Simulation summary

crystal & symmetry & case & theory & remark & result & lab value \\
\hline
tetragonal SrCaMo2O8 & I-4, No. 82 & - & HSE & doubtful: it includes the strain energy of another functional's geometry & heat of formation -2.59 eV/atom & - \\
rhombohedral titanium disulfide (TiS2) & R-3m, No. 166 & at a pressure of 1 GPa & r2SCAN+D3(BJ) & doubtful: the gap is so narrow that the bands may be crossed or inverted & calculated energy gap 0.09 eV & TiS2 (C6, P-3m1) at ambient pressure: optical gap = 0.7 eV (298 K, Ti1+xS2, x near 0) \\
monoclinic WSeTe & C2/m, No. 12 & ordered C2/m structure with 65% unlike-atom pairs & HSE06+D3(BJ) & - & calculated energy gap 1.38 eV & - \\
tetragonal La2Mg5Si3 & P4mm, No. 99 & - & WC & - & calculated energy gap 0.00 eV & - \\
monoclinic FeNi2Te4 & C2/m, No. 12 & (100)-plane biaxial strain: +1% & PET-OMat-S (machine-learned potential) & - & volume per atom 20.4 Å^3/atom & - \\
triclinic CaEuMg4Cu4 & P-1, No. 2 & - & HSE & - & calculated energy gap 0.00 eV & - \\
Mg2STe & Pmc21 & - & HSE & - & calculated energy gap 3.01 eV & - \\
orthorhombic Rb2MnBr4 & Fmmm, No. 69 & -1% strain applied along the [001] axis & r²SCAN & - & magnetization M 0.00 μB per atom & - \\
monoclinic Sr2Au2InGa5 & C2, No. 5 & - & r²SCAN & - & heat of formation -0.58 eV/atom & - \\
tetragonal W3MoCu2Co10 & P4/mmm, No. 123 & - & MVS & - & magnetization M 0.37 μB per atom & - \\
B2 ruthenium aluminide & - & strained +4.5% in shear between [001] and [110] & HISS & - & calculated energy gap 0.00 eV & unstrained RuAl (Pm-3m): band gap = 0 eV (metallic, no gap) \\
rhombohedral MgMnPd2 & R-3m, No. 166 & - & GGA-PBEsol & - & volume per atom 14.9 Å^3/atom & - \\
rhombohedral GaCoF6 & R-3, No. 148 & - & GGA-PBEsol & without LO-TO splitting & highest Γ-point phonon frequency 614 1/cm & - \\
monoclinic C6F4I2 & P2_1/c, No. 14 & - & optB88-vdW & - & calculated direct band gap 3.005 eV & - \\
hexagonal TaNbGe & P-62m, No. 189 & - & PBEsol+DMFT & - & largest local d moment surviving at long times in the paramagnet 0.194 Bohr magnetons; largest instantaneous d-electron local moment 1.730 Bohr magnetons; quasiparticle mass enhancement 1/Z 1.096 & - \\
BaSe2Mo2O11 & Cmc21 & +2.25% biaxial strain in the (010) plane, other dimensions held & PET-MAD-S 1.6 (machine-learned potential) & - & energy difference ΔE with respect to the unstrained lattice 7.190 meV/atom; average in-plane stress (tensile positive) 3.176 GPa & - \\
orthorhombic LuSiNO2 & Imma, No. 74 & - & GGA-PBEsol & - & calculated direct band gap 2.150 eV & - \\
FeSi2 & Cmce & -2% biaxial strain in the (010) plane & CHGNet 0.3.0+D3(BJ) (machine-learned potential) & - & energy difference ΔE with respect to the unstrained lattice 6.371 meV/atom; average in-plane stress (tensile positive) -4.659 GPa & - \\
MgAu4As2 & P42/mnm & - & r²SCAN & doubtful: it relaxed to a cell whose proportions differ from the given one's by over 8% & heat of formation -0.02 eV/atom & - \\
monoclinic C8H5NiS5 & P2_1, No. 4 & at a pressure of 6 GPa & HSE06+D3(BJ) & - & magnetization M 0.05 μB per atom & - \\
tetragonal Co2ZrSi2 & I4/mmm, No. 139 & - & r2SCAN+SOC & - & calculated energy gap 0.00 eV & - \\
GaB2N2P & Fmm2 & - & RPA@r2SCAN & - & heat of formation -0.43 eV/atom & - \\
C6H11NO2 & P-1 & +1% uniaxial strain along [010] & r2SCAN+D3(BJ)-ATM & - & volume per atom 7.7 Å^3/atom & unstrained C6H11NO2 (P-1): volume = 8.07 Å³/atom (293 K, diffraction) \\
tetragonal Cr6CoAl & P4/mmm, No. 123 & - & SevenNet-l3i5 (machine-learned potential) & - & heat of formation 0.04 eV/atom & - \\